First-principles data

According to PBE, a neutral B antisite on the P site in trigonal AlBNP (space group P3m1) (under -1% of biaxial strain in the (0001) plane (on the ordered crystal's own axes), 36-atom cell, from the pure elements) has a defect formation enthalpy ΔH_f of 2.66 eV.
At the PBE level, the (11-20) surface of CdMnSe2 (space group R3m) (4.3 Å film) shows a magnetization M of 1.25 μB per atom.
According to PBE, a N dopant on a C site (site 8 of 8) in trigonal C2SiTi (space group P3m1) (1 in 24) has a net spin magnetisation per cell of 0.999 μ_B and a highest spin moment of any atom of 0.126 μ_B.
According to PBE, the (010) orthorhombic P2W surface (space group Cmc21) (11.2 Å film) has a mean nearest-neighbour (NN) spacing of 2.293 angstrom, a separation of the film's two opposite outermost atomic planes of 10.22 angstrom and a shortest interatomic distance of 2.159 angstrom.
At the r2SCAN level, the (100) orthorhombic NbO4Ti surface (space group Cmmm) (13.4 Å film) shows a calculated energy gap of 0.00 eV.
According to SevenNet-l3i5 (machine-learned potential), Sb substituting for Te in rock-salt PbTe (space group Fm-3m) (1 in 16) has a substitution energy of 0.92 eV.
At the GW (G0W0@PBE) level, tetragonal GeO4Si (space group I-4) shows a calculated energy gap of 7.99 eV.
At the r2SCAN level, a (010)-oriented film of SiTi (about 8 Å thick, with W for the outermost Ti) shows an average DOS within approximately ±0.2 eV of the Fermi level of 0.618 states/eV per atom.
At the PBE+D3(BJ) level, an isolated sheet of rhombohedral BrClHf2N2 (space group R3m) (2 layers) shows a mean nearest-neighbour (NN) spacing of 2.344 angstrom, a thickness excluding van der Waals radii of 15.86 angstrom and an average spacing between neighboring layers of 9.479 angstrom.
At the PBE level, a (0001)-oriented film of AlGaO3 (about 9 Å thick, with Bi for the outermost Ga) shows a valence band maximum below the vacuum level of 4.44 eV.
According to LDA, monoclinic CdO4Zn3 (space group Pm) has an atomic volume of 12.4 Å³ per atom.
According to LDA (VWN), an isolated sheet of BN has a calculated energy gap of 4.56 eV.
According to PBE, the (100) surface of matlockite-type BaFI (space group P4/nmm) (9.2 Å film) has a valence band maximum below the vacuum level of 5.05 eV.
According to B3LYP, cubic Ba2O6SnZr (space group Fm-3m) has a calculated largest eigenvalue gap in the neighborhood of the Fermi level of 5.731 eV and a calculated HOMO-LUMO energy gap ΔE_HL of 5.731 eV. Experimentally, BaZr0.5Sn0.5O3 (alloy, Pm-3m) has a band gap of 4.2 eV (UV-vis diffuse reflectance at room temperature).
At the PBEsol level, a Sn dopant on an In site (site 2 of 2) in rhombohedral AlIn2N5Sc2 (space group R3m) (25% Sn) shows a lattice constant a of 3.164 angstrom, a length of lattice vector c of 38.92 angstrom, a mean dopant-site bond length (CN = 6) of 2.256 angstrom and a per-atom volume change ΔV/V_0 of 0.704 %.
According to LDA, the (101) surface of YTi2Ga4 (space group I4/mmm) (4.2 Å film) has an average DOS within approximately ±0.2 eV of the Fermi level of 1.637 states/eV per atom.
According to LDA, orthorhombic B2CoNi3 (space group Fmm2) has an average DOS within approximately ±0.2 eV of the Fermi level of 0.776 states/eV per atom, a spin polarisation near the Fermi level of -13.49 % and a highest spin moment of any atom of 0.429 μ_B.
According to PBEsol, the (110) orthorhombic Si4TiW surface (space group F222) (8.1 Å film) has an E_vac − E_F of 4.36 eV.
At the LDA level, the (010) monoclinic BiIn2Sb surface (space group P21/m) (4.8 Å film) (remark: doubtful: it includes the strain energy of another functional's geometry) shows an E_surf of 0.48 J m⁻².
According to HSE06, tetragonal CdCs2F4 (space group I4/mmm) has a calculated energy gap of 6.01 eV.
At the PBEsol level, the (110) B19 AuTi surface (space group Pmma) (4.9 Å film) shows an E_surf of 1.67 J m⁻².
At the r2SCAN level, an Ag dopant on a Zn site in hexagonal LiZn3 (space group P63/mmc) (5.56% Ag) (remark: doubtful: the k-mesh, or the interpolation on it, may be too coarse) shows an average DOS within approximately ±0.4 eV of the Fermi level of 0.221 states/eV per atom.
At the PBEsol level, Zn substituting for Al in In3AlO6 (space group R3) (1 in 4) shows a net spin magnetisation per cell of 1 μ_B and a highest spin moment of any atom of 0.126 μ_B.
According to PBE, the (010) orthorhombic NiPtW surface (space group Imm2) (5.6 Å film) has a calculated energy gap of 0.00 eV.
According to r2SCAN, orthorhombic Cu2MnSn (space group Cmcm) has an average DOS within approximately ±0.2 eV of the Fermi level of 0.400 states/eV per atom, a spin polarisation near the Fermi level of -26.02 % and a highest spin moment of any atom of 3.757 μ_B. Experimentally, Cu2MnSn (Heusler, Fm-3m) has an ordered moment of 4.1 μB (for Mn).
According to PBEsol, a P dopant on a Te site in trigonal Cd2SeTe (space group P3m1) (1 in 9) has a substitution energy of 1.33 eV.
At the PBE level, a Ni dopant on a Co site (next to 6 Co, 1 Ge and 6 Si) in rhombohedral Co4GeSi3 (space group R3) (1 in 16) (remark: doubtful: it includes the strain energy of another functional's geometry) shows a substitution energy of 0.05 eV.
At the PBEsol level, a B dopant on a Ge site in trigonal As2Ge2Te5 (space group P-3m1) (1 in 8) (remark: doubtful: the moment doesn't fit the electron count, so bands are partly filled on this k-mesh) shows a net spin magnetisation per cell of 0.560 μ_B and a highest spin moment of any atom of 0.032 μ_B.
According to PBEsol, a N dopant on a C site (site 2 of 6) in trigonal Al2C6Ta7Ti (space group P3m1) (5.56% N) has an average DOS within approximately ±0.4 eV of the Fermi level of 0.284 states/eV per atom.
According to LDA, a Cl dopant on a Se site in rhombohedral SeTeZn2 (space group R3m) (1 in 7) has a calculated largest eigenvalue gap in the neighborhood of the Fermi level of 0.393 eV and a calculated HOMO-LUMO energy gap ΔE_HL of 0.000 eV. Experiment gives undoped ZnSe0.5Te0.5 (alloy, F-43m) a band gap of 2.3 eV.
At the PBE level, the (110) cubic ITl surface (space group Fm-3m) (10.1 Å film) shows an electron affinity (EA) of 2.81 eV. Experiment gives ITl (Cmcm) an electron affinity of 3 eV.
At the PBEsol level, rutile O2V (space group P42/mnm) shows an average DOS within approximately ±0.4 eV of the Fermi level of 0.537 states/eV per atom, a spin polarisation near the Fermi level of 71.58 % and a highest spin moment of any atom of 1.016 μ_B.